Relaxed structures from a DFT study of Bi on Mg's site in MgF2 (P42/mnm)

They can include metastable forms and reference structures, such as a clean host or a free molecule. Learned potentials proposed many of the starting structures, and made any amorphous part.

A periodic cell (BiF52Mg25, charge +3), relaxed in r2SCAN with forces of up to 0.61 eV/Å left:
78
Lattice="9.2388 0 -3.0447 0 4.6194 -9.1341 4.6194 9.2388 0" pbc="T T T"
F 10.203 8.275 -10.661
F 10.141 12.917 -10.656
F 8.317 5.537 -10.588
Mg 6.788 7.053 -10.638
F 8.381 10.044 -10.621
Mg 11.415 11.435 -10.549
F 6.032 6.02 -9.156
F 10.628 5.995 -9.191
F 7.865 7.767 -9.159
Mg 4.598 9.299 -9.155
F 7.774 12.507 -9.152
F 12.454 12.492 -9.183
Mg 4.64 4.625 -9.141
F 1.454 6.047 -9.142
F 3.225 7.844 -9.147
Mg 9.291 9.123 -9.104
F 5.974 10.758 -9.143
F 10.612 10.584 -9.048
Mg 9.242 4.614 -8.893
F 5.535 8.367 -7.679
F 12.971 10.215 -7.695
F 0.929 3.7 -7.554
F 5.511 3.706 -7.613
F 3.697 5.549 -7.648
Mg 6.917 6.941 -7.599
F 10.169 8.273 -7.572
F 8.375 10.055 -7.623
F 3.683 10.189 -7.644
Mg 7.09 11.438 -7.618
Mg 11.53 11.562 -7.589
F 8.284 5.506 -7.515
Mg 2.461 7.037 -7.525
F 10.605 5.96 -6.155
Mg 4.657 9.285 -6.166
F 3.199 3.246 -6.126
Mg 4.601 4.655 -6.111
F 6.003 6.04 -6.095
F 7.862 7.816 -6.082
Mg 9.263 9.201 -6.067
F 10.663 10.613 -6.052
F 6.038 10.679 -6.142
F 7.823 3.181 -6.037
Mg 9.207 4.573 -6.011
F 3.259 7.897 -6.021
Mg 11.404 6.823 -4.652
F 5.579 8.352 -4.664
Mg 2.334 2.294 -4.589
Mg 6.773 2.419 -4.56
F 5.489 3.802 -4.553
F 3.694 5.585 -4.607
Mg 2.311 6.928 -4.567
Mg 6.947 6.917 -4.577
F 8.353 10.152 -4.565
F 12.931 10.161 -4.632
F 0.894 3.641 -4.48
F 10.18 3.668 -4.535
F 8.326 5.489 -4.499
F 10.167 8.309 -4.53
Mg 4.623 9.24 -3.282
F 3.252 3.274 -3.132
Mg 4.571 4.736 -3.074
Bi 13.848 9.239 -3.054
F 6.093 1.348 -3.025
F 1.411 1.364 -2.995
F 7.894 3.093 -3.034
Mg 9.267 4.559 -3.023
F 10.638 6.013 -3.032
F 5.996 6.093 -3.019
F 7.831 7.839 -3.02
F 12.408 7.815 -3.036
F 3.236 7.86 -2.989
Mg 9.224 9.231 -3.037
Mg 2.45 2.423 -1.631
F 5.482 3.813 -1.559
F 5.543 8.323 -1.582
F 3.724 0.941 -1.522
F 3.659 5.582 -1.517
Mg 7.074 6.805 -1.54

A periodic cell (BiF52Mg25, charge +1), relaxed in r2SCAN:
78
Lattice="9.2388 0 -3.0447 0 4.6194 -9.1341 4.6194 9.2388 0" pbc="T T T"
F 10.181 8.315 -10.651
Mg 6.875 6.961 -10.642
F 8.339 10.078 -10.624
Mg 11.434 11.461 -10.612
F 10.092 12.907 -10.632
F 8.303 5.549 -10.506
F 10.641 6.039 -9.153
Mg 4.633 9.306 -9.162
F 12.42 12.471 -9.163
Mg 4.607 4.644 -9.137
F 5.991 6.04 -9.133
F 1.533 6.179 -9.141
F 7.834 7.817 -9.137
F 3.284 7.894 -9.143
Mg 9.264 9.158 -9.118
F 10.604 10.598 -9.092
F 5.95 10.803 -9.144
F 7.728 12.542 -9.144
Bi 4.738 13.727 -9.14
Mg 9.224 4.632 -8.972
F 5.555 8.385 -7.665
F 12.955 10.194 -7.698
F 5.498 3.705 -7.636
F 3.704 5.542 -7.608
Mg 6.912 6.942 -7.61
Mg 2.412 7.018 -7.573
F 10.159 8.297 -7.593
F 8.343 10.101 -7.642
F 3.703 10.179 -7.631
Mg 7.029 11.495 -7.572
Mg 11.526 11.561 -7.619
F 8.293 5.527 -7.54
F 1.011 3.63 -7.282
F 3.293 3.182 -6.069
F 7.808 3.215 -6.094
Mg 4.631 4.626 -6.095
F 6.009 6.028 -6.107
F 10.615 5.976 -6.142
F 7.848 7.833 -6.103
F 3.254 7.881 -6.057
Mg 9.241 9.224 -6.088
Mg 4.653 9.267 -6.144
F 6.087 10.598 -6.083
F 10.619 10.639 -6.105
Mg 9.214 4.586 -6.049
F 5.553 8.324 -4.65
F 12.928 10.168 -4.734
Mg 2.335 2.301 -4.566
Mg 6.872 2.325 -4.589
F 5.538 3.731 -4.564
F 10.172 3.701 -4.564
F 3.719 5.55 -4.589
Mg 11.44 6.841 -4.618
Mg 2.322 6.926 -4.572
Mg 6.948 6.918 -4.596
F 10.146 8.309 -4.584
F 8.354 10.143 -4.555
F 0.905 3.675 -4.5
F 8.318 5.484 -4.547
Mg 4.615 9.254 -3.222
F 3.264 3.255 -3.09
Mg 4.629 4.668 -3.073
F 6.076 5.982 -3.075
F 7.914 7.781 -3.083
Mg 9.251 9.218 -3.052
F 6.074 1.347 -3.04
F 1.422 1.409 -3.028
F 7.875 3.121 -3.048
Mg 9.225 4.556 -3.038
F 10.584 5.955 -3.046
F 12.255 7.736 -3.044
F 3.21 7.837 -3.031
F 5.64 8.249 -1.862
Mg 2.411 2.403 -1.574
Mg 7.027 6.865 -1.583
F 3.728 0.933 -1.545
F 5.546 3.772 -1.541
F 3.702 5.562 -1.549

A periodic cell (BiF52Mg25, charge -1), relaxed in r2SCAN with forces of up to 0.22 eV/Å left:
78
Lattice="9.2388 0 -3.0447 0 4.6194 -9.1341 4.6194 9.2388 0" pbc="T T T"
F 10.126 12.924 -10.658
Mg 6.872 6.957 -10.622
F 10.156 8.32 -10.613
F 8.339 10.128 -10.637
Mg 11.473 11.448 -10.569
F 8.246 5.632 -10.282
F 1.496 6.32 -9.209
F 3.275 7.905 -9.163
Mg 4.619 9.293 -9.153
F 6.029 10.648 -9.154
Mg 4.598 4.617 -9.14
F 5.957 6.044 -9.103
F 10.677 5.992 -9.132
F 7.775 7.907 -9.114
Mg 9.234 9.206 -9.113
F 10.611 10.589 -9.07
F 7.831 12.443 -9.148
F 12.315 12.513 -9.099
Mg 9.249 4.568 -8.981
F 12.977 10.177 -7.809
F 5.453 3.676 -7.659
F 5.516 8.298 -7.672
F 3.708 5.531 -7.606
F 8.379 5.624 -7.568
Mg 6.928 6.934 -7.612
Mg 2.37 6.968 -7.61
F 10.132 8.295 -7.598
F 3.7 10.1 -7.588
F 8.363 10.137 -7.634
Mg 6.958 11.503 -7.586
Mg 11.556 11.566 -7.565
F 5.535 12.401 -6.765
F 7.547 3.578 -6.16
F 3.337 3.161 -6.073
Mg 4.663 4.595 -6.098
F 6.024 6.022 -6.1
F 10.622 6.016 -6.106
F 3.233 7.834 -6.086
F 7.838 7.84 -6.077
Mg 4.681 9.194 -6.143
Mg 9.229 9.249 -6.079
F 10.608 10.649 -6.099
Mg 9.167 4.655 -6.031
F 6.29 10.286 -6.036
F 8.476 1.561 -5.388
Mg 2.311 2.298 -4.635
Mg 6.946 2.329 -4.586
F 10.16 3.766 -4.583
F 3.735 5.551 -4.588
Mg 2.317 6.927 -4.569
Mg 6.929 6.93 -4.564
Mg 11.48 6.871 -4.584
F 5.474 8.234 -4.606
F 10.147 8.309 -4.561
F 5.529 3.712 -4.536
F 8.334 5.558 -4.505
F 8.422 10.176 -4.545
F 0.868 3.668 -4.352
Mg 4.62 9.307 -3.192
F 1.595 1.314 -3.112
F 3.248 3.265 -3.114
Mg 4.63 4.641 -3.069
F 6.072 5.965 -3.058
F 7.887 7.823 -3.066
Bi 9.187 0.01 -3.04
F 6.009 1.428 -3.023
F 7.827 3.215 -3.008
Mg 9.229 4.568 -3.022
F 10.571 5.949 -3.017
F 12.353 7.5 -2.988
F 3.179 7.876 -3.046
Mg 9.251 9.248 -3.041
F 5.588 8.25 -1.866
Mg 2.37 2.4 -1.62
F 3.696 5.528 -1.574
F 3.734 0.938 -1.519
F 5.514 3.74 -1.533
Mg 6.966 6.912 -1.548

A periodic cell (BiF52Mg25, charge -3), relaxed in r2SCAN with forces of up to 0.22 eV/Å left:
78
Lattice="9.2388 0 -3.0447 0 4.6194 -9.1341 4.6194 9.2388 0" pbc="T T T"
Mg 6.835 6.989 -10.618
F 10.134 8.412 -10.625
F 8.269 10.119 -10.63
Mg 11.521 11.541 -10.567
F 10.124 12.991 -10.552
F 8.128 5.6 -10.452
Mg 9.241 4.63 -9.169
Mg 4.512 4.662 -9.108
F 5.889 6.101 -9.096
F 1.462 6.213 -9.128
F 10.48 6.232 -9.101
F 3.303 7.858 -9.092
F 7.777 7.888 -9.088
Mg 9.185 9.265 -9.106
Mg 4.588 9.396 -9.134
F 10.58 10.663 -9.072
F 7.83 12.428 -9.119
F 12.438 12.459 -8.949
F 6.351 10.354 -8.818
F 5.465 3.738 -7.628
F 8.276 5.577 -7.63
Mg 6.87 6.944 -7.599
Mg 2.276 6.958 -7.611
Mg 11.485 6.965 -7.625
F 5.472 8.303 -7.555
F 10.149 8.411 -7.586
F 12.892 10.129 -7.619
F 3.696 5.553 -7.534
F 3.605 10.033 -7.528
F 8.425 10.187 -7.538
Mg 11.502 11.547 -7.533
Mg 7.025 11.588 -7.509
F 1.567 3.924 -6.922
F 10.463 6.139 -6.153
F 7.611 3.47 -6.128
Mg 4.622 4.615 -6.054
Mg 9.162 4.657 -6.1
F 5.997 6.037 -6.061
F 3.209 7.823 -6.067
F 7.821 7.851 -6.107
Mg 4.605 9.233 -6.053
Mg 9.215 9.265 -6.045
F 6.029 10.624 -6.044
F 10.549 10.711 -6.027
F 3.533 2.996 -5.937
F 8.343 1.408 -4.997
Mg 2.309 2.334 -4.565
F 10.071 3.753 -4.584
F 3.594 5.495 -4.59
F 8.293 5.531 -4.582
Mg 11.463 6.897 -4.589
F 5.529 8.341 -4.601
F 10.102 8.338 -4.609
Mg 6.876 2.426 -4.54
F 0.906 3.768 -4.466
F 5.511 3.799 -4.487
Mg 6.943 6.983 -4.533
F 8.251 10.039 -4.502
F 6.055 5.943 -3.163
F 1.381 1.526 -3.106
F 3.311 3.117 -3.088
F 8.079 7.634 -3.085
F 3.235 7.779 -3.135
F 5.963 1.447 -3.037
F 7.766 3.281 -2.978
Mg 9.191 4.633 -3.037
Mg 4.51 4.697 -3
F 10.524 6.046 -2.985
Bi 13.333 8.42 -3.024
Mg 9.239 9.189 -3.007
Mg 4.621 9.297 -2.935
F 6.08 8.478 -2.055
F 3.116 5.13 -1.679
F 3.707 0.934 -1.532
Mg 2.277 2.357 -1.524
F 5.482 3.816 -1.504
Mg 6.799 6.84 -1.467
F 4.818 6.486 -1.141

A periodic cell (BiF52Mg25, charge -2, atomic moments summing to 0.7 μB), relaxed in r2SCAN with forces of up to 0.18 eV/Å left:
78
Lattice="9.2388 0 -3.0447 0 4.6194 -9.1341 4.6194 9.2388 0" pbc="T T T"
Mg 6.844 6.986 -10.608
F 10.129 8.402 -10.607
F 8.281 10.138 -10.642
Mg 11.481 11.571 -10.61
F 10.093 12.982 -10.556
F 8.154 5.597 -10.412
Mg 4.61 9.403 -9.158
Mg 4.506 4.671 -9.104
Mg 9.231 4.664 -9.073
F 5.889 6.1 -9.091
F 10.566 6.141 -9.101
F 1.447 6.223 -9.129
F 3.303 7.89 -9.087
F 7.789 7.884 -9.084
Mg 9.184 9.271 -9.101
F 10.593 10.668 -9.101
F 7.799 12.453 -9.101
F 12.431 12.47 -9.021
F 6.392 10.326 -8.845
F 12.905 10.156 -7.663
F 5.48 3.748 -7.622
F 8.271 5.574 -7.584
Mg 2.282 6.973 -7.617
Mg 6.871 6.958 -7.591
Mg 11.523 6.973 -7.615
F 5.461 8.307 -7.583
F 10.159 8.385 -7.594
F 3.674 10.165 -7.575
Mg 11.504 11.562 -7.562
F 3.661 5.535 -7.534
F 8.459 10.186 -7.519
Mg 7.052 11.531 -7.504
F 1.234 3.683 -7.068
F 7.706 3.374 -6.114
Mg 4.627 4.64 -6.063
Mg 9.183 4.656 -6.074
F 5.999 6.043 -6.059
F 10.496 6.128 -6.139
F 7.827 7.848 -6.087
F 3.2 7.863 -6.082
Mg 4.612 9.249 -6.101
F 10.549 10.718 -6.054
F 3.421 3.11 -5.975
Mg 9.245 9.236 -6.037
F 6.082 10.562 -6.027
F 8.248 1.168 -4.931
Mg 2.306 2.329 -4.565
Mg 6.885 2.389 -4.555
F 10.098 3.765 -4.572
F 3.637 5.525 -4.58
F 8.281 5.519 -4.559
Mg 11.472 6.851 -4.576
F 5.509 8.333 -4.621
F 10.135 8.325 -4.577
F 0.927 3.788 -4.472
F 5.529 3.779 -4.524
Mg 6.926 6.968 -4.526
F 8.289 10.078 -4.514
F 1.346 1.554 -3.095
F 3.312 3.106 -3.09
F 6.009 5.968 -3.107
F 8.017 7.673 -3.067
F 3.235 7.804 -3.066
Mg 4.643 9.314 -3.074
F 5.996 1.416 -3.027
F 7.79 3.239 -2.995
Mg 4.533 4.647 -3.04
Mg 9.193 4.616 -3.023
F 10.552 6.026 -2.993
Bi 13.314 8.584 -3.02
Mg 9.226 9.2 -3.009
F 5.964 8.501 -2.006
F 3.209 5.147 -1.689
F 3.696 0.938 -1.532
Mg 2.292 2.367 -1.512
F 5.504 3.816 -1.521
Mg 6.795 6.875 -1.46
F 4.775 6.631 -0.972

A periodic cell (BiF52Mg25, atomic moments summing to 0.7 μB), relaxed in r2SCAN with forces of up to 0.25 eV/Å left:
78
Lattice="9.2388 0 -3.0447 0 4.6194 -9.1341 4.6194 9.2388 0" pbc="T T T"
F 10.149 8.274 -10.652
Mg 6.878 6.932 -10.625
F 8.337 10.11 -10.64
Mg 11.447 11.484 -10.616
F 10.083 12.907 -10.598
F 8.163 5.496 -10.25
Mg 4.657 9.3 -9.163
Bi 0.007 4.622 -9.128
Mg 4.586 4.66 -9.126
F 1.802 6.017 -9.138
F 5.928 6.085 -9.097
F 10.633 6.074 -9.119
F 7.807 7.849 -9.117
F 3.273 7.93 -9.138
Mg 9.233 9.183 -9.123
F 10.609 10.584 -9.111
F 6.044 10.691 -9.149
F 12.446 12.417 -9.125
F 7.794 12.514 -9.137
Mg 9.235 4.616 -8.927
F 3.721 10.207 -7.653
F 12.947 10.171 -7.729
F 5.526 3.72 -7.646
Mg 6.91 6.932 -7.601
Mg 2.415 6.992 -7.572
F 10.149 8.318 -7.594
F 5.541 8.366 -7.647
F 8.315 10.13 -7.644
Mg 11.521 11.543 -7.617
Mg 6.98 11.557 -7.588
F 8.309 5.533 -7.494
F 3.759 5.556 -7.545
F 1.089 3.746 -7.188
Mg 4.647 9.278 -6.165
F 3.335 3.157 -6.056
F 7.793 3.236 -6.102
Mg 4.664 4.601 -6.081
F 6.037 6.007 -6.08
F 10.629 5.961 -6.119
F 7.837 7.843 -6.106
F 3.242 7.891 -6.068
Mg 9.206 9.252 -6.105
F 6.078 10.616 -6.084
F 10.534 10.696 -6.131
Mg 9.226 4.574 -6.022
F 12.776 10.101 -5.005
F 5.565 8.319 -4.695
Mg 2.349 2.31 -4.569
Mg 6.89 2.297 -4.599
F 3.722 5.535 -4.593
Mg 2.316 6.926 -4.572
Mg 6.962 6.92 -4.585
Mg 11.458 6.861 -4.615
F 10.115 8.298 -4.642
F 10.149 3.644 -4.532
F 0.923 3.68 -4.458
F 5.554 3.722 -4.543
F 8.332 5.487 -4.54
F 8.345 10.133 -4.541
Mg 4.637 9.232 -3.264
F 6.079 1.338 -3.051
F 1.424 1.435 -3.059
F 3.261 3.269 -3.077
Mg 4.637 4.67 -3.063
F 6.066 6.002 -3.07
F 3.238 7.778 -3.07
F 7.942 7.769 -3.089
Mg 9.286 9.193 -3.061
F 7.825 3.164 -3.038
Mg 9.215 4.554 -3.023
F 10.598 5.925 -3.048
F 12.074 7.834 -3.049
F 5.703 8.355 -1.935
F 3.791 0.947 -1.589
Mg 2.427 2.371 -1.571
Mg 6.991 6.922 -1.561
F 5.533 3.743 -1.547
F 3.723 5.579 -1.535

A periodic cell (BiF52Mg25, charge +2, atomic moments summing to 0.9 μB), relaxed in r2SCAN with forces of up to 0.14 eV/Å left:
78
Lattice="9.2388 0 -3.0447 0 4.6194 -9.1341 4.6194 9.2388 0" pbc="T T T"
Mg 6.821 7.01 -10.627
F 10.185 8.286 -10.65
F 8.348 10.058 -10.628
Mg 11.434 11.444 -10.581
F 10.129 12.913 -10.646
F 8.283 5.564 -10.473
F 10.641 6.008 -9.169
Mg 4.619 9.294 -9.151
F 12.444 12.467 -9.168
Mg 4.628 4.626 -9.134
F 6.004 6.033 -9.133
F 1.53 6.099 -9.139
F 7.835 7.805 -9.136
F 3.254 7.865 -9.141
Mg 9.267 9.148 -9.107
F 10.604 10.591 -9.072
F 5.971 10.755 -9.141
F 7.772 12.51 -9.146
Mg 9.244 4.608 -8.934
F 5.544 8.366 -7.663
F 12.964 10.194 -7.687
F 5.508 3.701 -7.618
F 3.705 5.541 -7.626
Mg 6.915 6.934 -7.591
F 10.16 8.287 -7.583
F 8.35 10.086 -7.625
F 3.69 10.17 -7.631
Mg 7.041 11.477 -7.603
Mg 11.53 11.556 -7.606
F 0.945 3.679 -7.466
F 8.296 5.512 -7.532
Mg 2.438 7.019 -7.545
F 3.227 3.223 -6.098
F 7.809 3.205 -6.069
Mg 4.613 4.64 -6.101
F 6.008 6.024 -6.09
F 10.609 5.965 -6.142
F 7.858 7.82 -6.083
Mg 9.248 9.21 -6.078
Mg 4.654 9.268 -6.15
F 10.627 10.632 -6.082
F 6.048 10.652 -6.111
Mg 9.209 4.582 -6.027
F 3.252 7.885 -6.033
F 12.902 10.185 -4.751
Mg 2.334 2.291 -4.573
Mg 6.813 2.379 -4.581
F 3.7 5.565 -4.597
Mg 11.427 6.829 -4.631
Mg 2.311 6.926 -4.566
Mg 6.949 6.912 -4.583
F 5.573 8.336 -4.649
F 10.161 8.308 -4.554
F 8.359 10.15 -4.558
F 0.9 3.651 -4.485
F 10.172 3.674 -4.545
F 5.507 3.767 -4.548
F 8.317 5.478 -4.51
Mg 4.629 9.231 -3.244
F 3.256 3.26 -3.107
Mg 4.589 4.709 -3.07
Bi 9.218 0.02 -3.045
F 6.108 1.329 -3.032
F 1.425 1.376 -3.008
F 7.901 3.074 -3.037
Mg 9.246 4.552 -3.024
F 10.609 5.983 -3.036
F 6.019 6.055 -3.037
F 12.344 7.741 -3.038
F 3.226 7.837 -3.008
F 7.854 7.82 -3.041
Mg 9.238 9.219 -3.044
F 5.566 8.301 -1.666
Mg 2.434 2.403 -1.597
F 5.509 3.79 -1.556
F 3.742 0.937 -1.533
F 3.674 5.559 -1.524
Mg 7.035 6.844 -1.544

A periodic cell (BiF52Mg25, charge -5), relaxed in r2SCAN with forces of up to 0.19 eV/Å left:
78
Lattice="9.2388 0 -3.0447 0 4.6194 -9.1341 4.6194 9.2388 0" pbc="T T T"
Mg 6.882 6.994 -10.693
Mg 11.646 11.562 -10.686
F 10.23 8.421 -10.645
F 8.4 10.178 -10.634
F 9.847 12.579 -10.447
F 8.625 6.489 -10.006
Mg 9.112 4.742 -9.399
Mg 4.584 4.611 -9.167
F 5.99 6.047 -9.09
F 1.541 6.07 -9.136
F 3.229 7.912 -9.142
Mg 9.25 9.241 -9.116
Mg 4.514 9.425 -9.055
F 3.771 11.185 -9.123
F 7.745 12.513 -9.057
F 6.187 10.569 -9.041
F 10.658 10.589 -9.041
F 12.437 12.462 -9.047
F 7.624 8.256 -8.88
F 5.44 3.679 -7.662
F 3.742 5.566 -7.642
F 8.376 5.628 -7.614
Mg 2.279 6.922 -7.62
Mg 6.916 6.99 -7.638
F 10.138 8.244 -7.646
F 12.961 10.097 -7.554
Mg 6.957 11.532 -7.553
Mg 11.568 11.541 -7.59
F 5.408 8.302 -7.549
F 8.464 10.249 -7.539
F 1.008 3.557 -7.274
F 3.543 9.943 -7.225
F 7.605 3.556 -6.282
Mg 9.24 4.577 -6.158
Mg 4.613 4.654 -6.155
F 1.579 5.859 -6.067
F 10.668 5.91 -6.147
F 6.006 6.071 -6.14
F 7.719 7.914 -6.102
Mg 9.278 9.189 -6.095
F 6.113 10.465 -6.051
F 10.662 10.633 -6.105
F 3.307 3.157 -6.019
F 3.236 7.709 -6.033
Mg 4.635 9.116 -5.934
F 8.706 1.811 -5.192
F 5.675 3.869 -4.811
F 9.899 7.934 -4.808
Mg 2.313 2.223 -4.572
F 10.209 3.778 -4.572
F 3.782 5.449 -4.581
F 8.365 5.543 -4.628
Mg 2.34 6.796 -4.55
Mg 6.931 6.889 -4.551
F 8.419 10.077 -4.567
Mg 6.962 2.356 -4.532
F 0.873 3.581 -4.535
Mg 11.7 6.886 -4.544
F 5.513 8.216 -4.488
F 3.116 3.169 -3.093
Mg 4.782 4.303 -3.07
Mg 9.278 4.65 -3.065
F 6.136 5.846 -3.055
F 10.622 5.994 -3.05
F 3.214 7.795 -3.145
F 7.894 7.753 -3.066
Mg 9.41 9.055 -3.061
F 6.227 10.419 -3.1
F 5.474 2.391 -3.038
F 7.78 3.471 -3.032
Bi 12.227 9.287 -3.034
Mg 4.535 9.298 -2.757
F 3.641 5.304 -1.901
F 5.63 8.155 -1.743
F 3.772 0.876 -1.567
Mg 2.28 2.254 -1.545
Mg 6.954 6.884 -1.489
F 5.597 3.883 -1.245

A periodic cell (BiF52Mg25, charge -4, atomic moments summing to 0.7 μB), relaxed in r2SCAN with forces of up to 0.20 eV/Å left:
78
Lattice="9.2388 0 -3.0447 0 4.6194 -9.1341 4.6194 9.2388 0" pbc="T T T"
Mg 6.814 7.012 -10.6
F 10.1 8.386 -10.625
F 8.255 10.121 -10.608
Mg 11.515 11.568 -10.561
F 10.079 12.972 -10.51
F 8.263 5.923 -10.263
Mg 9.209 4.627 -9.255
Mg 4.514 9.437 -9.151
Mg 4.485 4.658 -9.091
F 5.881 6.074 -9.081
F 1.495 6.169 -9.148
F 10.539 6.191 -9.066
Mg 9.18 9.267 -9.105
F 10.578 10.66 -9.056
F 7.82 12.416 -9.125
F 3.292 7.839 -9.035
F 7.684 8.017 -9.037
F 7.804 3.224 -8.906
F 6.238 10.421 -8.799
F 5.448 3.723 -7.605
F 8.285 5.584 -7.613
Mg 2.245 6.93 -7.598
Mg 6.864 6.946 -7.615
Mg 11.501 6.967 -7.619
F 10.137 8.41 -7.596
F 12.902 10.124 -7.597
F 3.693 5.542 -7.508
F 5.456 8.307 -7.544
F 3.569 10.028 -7.481
F 8.406 10.206 -7.544
Mg 11.509 11.541 -7.512
Mg 7.001 11.597 -7.515
F 1.554 3.938 -6.986
F 10.503 6.12 -6.162
F 7.606 3.473 -6.104
Mg 9.188 4.639 -6.132
F 6.013 6.032 -6.08
F 3.201 7.823 -6.068
F 7.825 7.881 -6.14
Mg 9.214 9.277 -6.056
Mg 4.628 4.617 -6.025
Mg 4.601 9.228 -6.04
F 6.029 10.627 -6.03
F 10.538 10.716 -6.024
F 3.5 3.011 -5.937
F 8.315 1.388 -4.994
F 10.021 3.703 -4.576
F 3.643 5.522 -4.551
F 8.392 5.58 -4.647
Mg 11.473 6.87 -4.558
Mg 7.006 7.01 -4.575
F 5.544 8.324 -4.614
F 10.116 8.34 -4.641
Mg 2.309 2.324 -4.546
Mg 6.865 2.419 -4.519
F 0.906 3.747 -4.503
F 5.471 3.75 -4.479
F 8.266 10.047 -4.496
F 6.274 5.817 -3.321
F 3.225 7.801 -3.165
F 1.382 1.52 -3.076
F 3.301 3.149 -3.091
F 8.141 7.636 -3.121
F 5.959 1.451 -3.021
F 7.726 3.319 -2.984
Mg 9.158 4.647 -3.047
Bi 13.208 8.379 -3.033
Mg 9.281 9.182 -3
Mg 4.555 4.759 -2.936
F 10.474 6.046 -2.932
Mg 4.614 9.252 -2.859
F 6.131 8.434 -2.115
F 2.991 5.044 -1.582
F 3.717 0.946 -1.537
Mg 2.302 2.392 -1.513
F 5.408 3.704 -1.47
F 4.937 6.13 -1.537
Mg 6.776 6.8 -1.491

A periodic cell (BiF52Mg25, charge +3), relaxed in r2SCAN with forces of up to 0.45 eV/Å left:
78
Lattice="9.2388 0 -3.0447 0 4.6194 -9.1341 4.6194 9.2388 0" pbc="T T T"
F 8.408 5.369 -10.753
F 10.192 8.299 -10.669
Mg 6.826 7.04 -10.645
F 8.308 10.045 -10.576
F 10.109 12.934 -10.638
Mg 11.382 11.452 -10.541
F 6.014 6.054 -9.158
F 7.928 7.699 -9.163
F 12.448 12.489 -9.185
Mg 4.639 4.656 -9.122
F 1.43 5.89 -9.122
F 10.579 6.073 -9.115
F 3.177 7.762 -9.125
Mg 9.297 9.115 -9.097
Mg 4.444 9.222 -9.142
F 5.591 11.364 -9.14
F 7.768 12.482 -9.13
Bi 4.832 13.473 -9.12
F 10.567 10.619 -9.039
Mg 9.187 4.686 -8.907
F 5.576 8.474 -7.726
F 8.309 10.052 -7.653
F 12.924 10.201 -7.714
F 5.517 3.729 -7.6
F 3.66 5.505 -7.611
Mg 6.912 6.974 -7.602
F 10.197 8.325 -7.552
F 3.641 10.173 -7.63
Mg 11.526 11.577 -7.581
F 8.219 5.489 -7.49
Mg 2.379 6.972 -7.508
Mg 7.15 11.523 -7.504
F 1.112 3.808 -7.339
Mg 4.638 4.678 -6.069
F 10.581 5.987 -6.147
F 5.958 6.11 -6.111
F 7.853 7.844 -6.095
F 3.272 7.868 -6.055
Mg 9.248 9.224 -6.061
Mg 4.658 9.284 -6.15
F 6.04 10.701 -6.13
F 7.876 3.118 -6.019
F 3.299 3.23 -6.028
Mg 9.202 4.576 -6.014
F 10.656 10.628 -6.04
F 3.699 5.573 -4.563
Mg 11.368 6.83 -4.636
Mg 6.93 6.939 -4.603
F 5.563 8.388 -4.623
F 8.325 10.163 -4.562
Mg 2.322 2.332 -4.548
Mg 6.825 2.378 -4.533
F 0.899 3.705 -4.507
F 10.168 3.682 -4.515
F 5.554 3.812 -4.532
F 8.295 5.489 -4.513
Mg 2.331 6.949 -4.542
F 10.174 8.347 -4.534
F 13.02 9.986 -4.447
Mg 4.573 9.303 -3.253
F 3.272 3.249 -3.054
F 7.902 7.825 -3.093
F 1.347 1.45 -3.035
F 6.02 1.416 -3.001
F 7.867 3.134 -3.02
Mg 9.222 4.569 -3.02
Mg 4.602 4.713 -3.049
F 10.582 6.02 -3.014
F 6.008 6.105 -3.006
F 3.252 7.85 -2.955
F 12.345 7.777 -3.023
Mg 9.231 9.267 -3.044
F 5.739 8.452 -1.772
Mg 2.367 2.365 -1.601
Mg 7.123 6.891 -1.619
F 3.667 0.897 -1.513
F 5.544 3.889 -1.466
F 3.622 5.555 -1.503

A periodic cell (BiF52Mg25, charge +3), relaxed in r2SCAN with forces of up to 0.30 eV/Å left:
78
Lattice="9.2388 0 -3.0447 0 4.6194 -9.1341 4.6194 9.2388 0" pbc="T T T"
F 8.315 5.492 -10.65
F 10.182 8.284 -10.671
F 10.114 12.923 -10.658
Mg 6.773 7.048 -10.643
F 8.338 10.035 -10.608
Mg 11.382 11.435 -10.548
F 6.003 6.024 -9.162
F 10.588 6.013 -9.186
F 7.866 7.732 -9.163
Mg 4.556 9.298 -9.155
F 7.732 12.507 -9.152
F 12.428 12.493 -9.191
Mg 4.613 4.629 -9.139
F 1.419 6.023 -9.143
F 3.201 7.832 -9.146
Mg 9.271 9.113 -9.105
F 5.877 10.848 -9.145
Bi 4.663 13.771 -9.138
F 10.57 10.595 -9.048
Mg 9.197 4.638 -8.894
F 5.529 8.393 -7.694
F 12.929 10.211 -7.71
F 5.486 3.708 -7.615
F 3.653 5.533 -7.647
Mg 6.888 6.944 -7.597
Mg 11.531 6.926 -7.61
F 10.158 8.284 -7.572
F 8.331 10.042 -7.638
F 3.645 10.177 -7.636
Mg 7.064 11.432 -7.605
Mg 11.502 11.566 -7.59
F 0.942 3.708 -7.506
F 8.234 5.493 -7.51
Mg 2.426 7.029 -7.526
F 10.571 5.965 -6.16
Mg 4.635 9.272 -6.164
F 3.19 3.231 -6.122
Mg 4.578 4.657 -6.109
F 5.955 6.055 -6.102
F 7.838 7.819 -6.087
Mg 9.233 9.199 -6.069
F 10.636 10.611 -6.052
F 6.006 10.679 -6.137
F 7.819 3.152 -6.034
Mg 9.178 4.573 -6.016
F 3.24 7.884 -6.029
Mg 11.369 6.818 -4.655
Mg 2.304 2.298 -4.586
Mg 6.759 2.407 -4.557
F 5.476 3.797 -4.561
F 3.662 5.569 -4.6
Mg 6.916 6.919 -4.592
F 5.551 8.36 -4.647
F 8.317 10.148 -4.569
F 12.928 10.114 -4.574
F 0.87 3.657 -4.495
F 10.156 3.675 -4.533
F 8.294 5.487 -4.506
F 10.151 8.318 -4.528
Mg 4.578 9.26 -3.286
F 3.236 3.259 -3.123
Mg 4.556 4.721 -3.076
F 1.367 1.385 -3.002
F 6.033 1.373 -3.022
F 7.854 3.111 -3.036
Mg 9.226 4.564 -3.027
F 10.602 6.018 -3.03
F 5.974 6.085 -3.027
F 7.817 7.824 -3.03
F 12.408 7.784 -3.037
F 3.212 7.858 -2.982
Mg 9.193 9.235 -3.043
Mg 2.413 2.418 -1.628
Mg 7.048 6.802 -1.555
F 5.558 8.331 -1.634
F 3.676 0.924 -1.52
F 5.479 3.831 -1.541
F 3.623 5.569 -1.524
